First-principles data

Compound & Symmetry & System & Method & Remark & Highest Γ-point phonon frequency [cm^-1] & measured \\
\hline
PbGeSSe & R3m, No. 160 & using the PbSnSSe cell parameters & DFT (PBE) & without LO-TO splitting & 188 & - \\
BiInSe3 & - & 2D sheet, biaxially strained in plane by -1.6% & CHGNet 0.3.0 (machine-learned potential) & without LO-TO splitting & 151 & - \\
cobaltous carbonate (CoCO3) & R-3c, No. 167 & - & CHGNet 0.3.0 (machine-learned potential) & without LO-TO splitting & 1092 & - \\
TaAs & I41md & +1.6% biaxial strain in the (001) plane & PET-OMat-S (machine-learned potential) & without LO-TO splitting & 244 & unstrained TaAs (non-centrosymmetric body-centred tetragonal, I41md): highest zone-centre phonon 260.9 cm⁻¹ (single crystal, 300 K, polarized Raman scattering) \\